CaPdPb (Pnma), no spin
functional: r2SCAN+rVV10
ρ_calc: 8.37 g/cm3
E_coh: 3.95 eV atom⁻¹
DOS at the Fermi level: 0.421 per eV per atom

Ba7TiO2(O2)7 (Cm), (111) surface
functional: DFT (PBEsol)
remark: perhaps lowered by a distortion
surface energy: 0.6 J/m²

CoNiSi4 (R-3m), dilute Li solute
functional: DFT (r2SCAN)
dilute heat of solution of Li: 0.28 eV
E_sol(Li) at the solubility limit: 0.65 eV
Li solute misfit volume ΔV: 1.8 Å^3

Nb10C7 (C2/m), interstitial N
functional: DFT (LDA)
N–host binding energy for a single guest atom: 3.07 eV
volume change on inserting one N atom: 0.4 Å^3
difference in total cell magnetic moment (with minus without one interstitial N atom): 0.00 μ_B

A15 W3Si (Pm-3n)
functional: DFT (r2SCAN)
ρ_calc: 16.22 g/cm3
energy above the lowest-energy combination of other phases: 64 meV per atom
E_coh: 7.20 eV atom⁻¹
DOS at the Fermi level: 0.38 per eV per atom
experimental value: density = 16.2 g/cm³ (X-ray)

MgZnO2 (Pna21), (120) surface
functional: r2SCAN+rVV10
surface energy: 1.4 J/m²

Cu2MgSiS4 (I-42m), (001) surface
functional: r2SCAN+rVV10
VBM depth below vacuum: 5.1 eV

Ba3Ru2O7 (I4/mmm), pH: 7
functional: a Pourbaix diagram (r2SCAN, with tabulated energies of ions and oxides)
Pourbaix decomposition energy at pH 7 and 1.23 V: 0.38 eV atom⁻¹
atomic fraction lost to dissolution or gas evolution at pH 7 and 1.23 V (excluding O and H): 60 %
volume of oxygen-bearing solid decomposition products relative to the original volume at 1.23 V and pH 7: 0.4